DFT results

At the HSE06 level, La2Ti2O7 (space group P21) shows a volume of 12.7 Å³/atom. In experiments on it, the volume is 12.65 Å³/atom (diffraction).
According to PBE+U, half-Heusler CoHfSb has an isotropic shear modulus of 82.4 GPa, an isotropic Young's modulus of 207 GPa, an isotropic Poisson's ratio of 0.257, an elastic constant C11 of 272 GPa, an elastic constant C12 of 76.7 GPa and an elastic constant C13 of 76.7 GPa. In the lab, it shows a Young's modulus of 192 GPa (half-Heusler, polycrystal, spark plasma sintered, PEM).